Calculations on Ga16Al15Si2As31 (space group Cm) with r2SCANh yield a magnetic moment of 0.0 Bohr magnetons per atom.
With r²SCAN, we obtain for BeSi4O9 (space group P42) a magnetic moment of 0.0 Bohr magnetons per atom.
With r2SCAN+rVV10, we obtain for Li3Cd28VSe32 (space group P-43m) a modulus of rigidity of 13 GPa and a tensile modulus of 35 GPa.
Calculations on the titanium tungsten oxide Ti25WO53 (space group No. 5) with r2SCAN+U yield an average volume per atom of 11 Å3/atom.
Calculations on the (11-20) surface plane of cobalt nickel gallium germanide CoNiGa2Ge (space group No. 156) (no spin) with GGA-PBEsol yield a work function of 4.8 eV.
With r²SCAN, we obtain for Ti13Nb4O4N15 (space group P-3m1) (no spin) a theoretical electronic band gap of 0.0 eV.
Calculations on NbN (space group P4/nmm) with r²SCAN yield a volumetric mass density of 8.27 g/cm³, a formation energy with respect to competing phases of 175 meV atom⁻¹, an atomization energy per atom of 6.77 eV per atom and a total DOS at the Fermi energy of 0.42 per eV per atom. Experimentally, NbN (B1 (NaCl), Fm-3m) has a density of 8.43 g/cm³. Experimentally, NbN (NaCl type, Fm-3m) has a cohesive energy of 7.405 eV per atom.
With r²SCAN, we obtain for Ba24Bi15O64N (space group No. 160) a formation energy from the elements of -1.9 eV per atom.
Calculations on the (001) surface plane of CuAl2O4 (copper(II) aluminate) (space group No. 91) with r2SCAN+U yield a surface energy γ of 1.5 J/m2.
With r2SCAN+rVV10, we obtain for the mercury selenide HgSe3 (space group No. 5) a bulk modulus B0 of 24 GPa.
With r2SCAN+U, we obtain for Mo7Si15BPO48 (space group P1) (remark: the magnetic order is undecided) a site magnetic moment (max.) of 1.07 μ_B, a saturation magnetisation μ_0M_s of 0.00 T and a magnetic energy difference ΔE = E_other − EFM (lowest-energy other order) of -6.1 meV per magnetic atom.
With r²SCAN, we obtain for LiNaSiB3 (space group No. 186) an average volume per atom of 14 Å3/atom.
Calculations on Pd2Cu2Zn intermetallic (space group No. 160) with HSE06+D3 yield an average volume per atom of 13 Å3/atom.
Calculations on Fe13Ir3 (space group P4/mmm) with r²SCAN yield a magnetic moment of 2.4 Bohr magnetons per atom.
Calculations on Ir2AgSn intermetallic (space group No. 225) with r²SCAN yield a magnetic moment of 0.0 Bohr magnetons per atom.
With r²SCAN, we obtain for Sr4PtTi3O12 (space group P4/mnc) a formation energy from the elements of -3.0 eV per atom.
Calculations on the sodium palladium gallium selenide NaPd2GaSe4 (space group No. 59) with HSE yield a formation energy from the elements of -0.7 eV per atom.
With r²SCAN, we obtain for HfCuRbSeS2 (space group No. 63) a theoretical electronic band gap of 0.8 eV.
Calculations on the copper nickel cobalt telluride CuNi2CoTe8 (space group No. 164) with r2SCAN+rVV10 yield a formation energy from the elements of -0.2 eV per atom.
Calculations on CuLi2SbSe4 (space group No. 121) with r2SCAN+rVV10 yield a volumetric mass density of 4.53 g/cm³, a formation energy with respect to competing phases of 36 meV atom⁻¹ and an atomization energy per atom of 3.25 eV per atom.
Calculations on TcNi4Mg14LiO20 (space group No. 2) with r2SCAN+U yield a formation energy from the elements of -2.6 eV per atom.
With r²SCAN, we obtain for the (116) surface plane of Mg5RhPd5Pb intermetallic (space group No. 119) a surface energy γ of 1.1 J/m2.
Calculations on K2SiO3 (potassium metasilicate) (space group No. 64) with r²SCAN yield a volumetric mass density of 2.73 g/cm³, a formation energy with respect to competing phases of -31 meV atom⁻¹ and an atomization energy per atom of 5.01 eV per atom. In experiments on K2SiO3 (orthorhombic), the density is 2.417 g/cm³.
With r²SCAN, we obtain for Rb2Rh4SiAs3 (space group P-4m2) a bulk modulus B0 of 38 GPa.
Calculations on VAg2CsSe3S (space group No. 5) (elements: metals) with r²SCAN yield a ΔE for the lowest-energy site swap of two unlike atoms of 1.31 eV.
Calculations on the (001) surface of Ti2Ag2Al (space group I4/mmm) with r²SCAN yield a work function of 3.6 eV.
With r²SCAN, we obtain for D019 PtCo3 (space group No. 194) a ΔE for the lowest-energy site swap of two unlike atoms of 0.81 eV.
Calculations on Bi4Ti3O12 (space group Cc) with HSE yield an average volume per atom of 13 Å3/atom. Measurements on Bi4Ti3O12 (Fmmm) find a volume of 12.97 Å³/atom (diffraction).
With r²SCAN, we obtain for the titanium molybdenum nitride Ti2MoN4 (space group No. 65) a surface area fraction of the dominant form on the equilibrium crystal shape of 64 %, a particle flatness (Wulff model) of 1.1 and an equilibrium crystal shape (ECS) sphericity Ψ of 0.84.
With HSE, we obtain for BeAl2O4 (space group Fd-3m) a magnetic moment of 0.0 Bohr magnetons per atom.
With r²SCAN, we obtain for Ti2CoAl3 intermetallic (space group No. 194) an average formation energy E_f for a vacancy set of 2.30 eV.
With r2SCAN+U, we obtain for Cs16Li16Co7O32B (space group No. 1) a bulk modulus B0 of 39 GPa.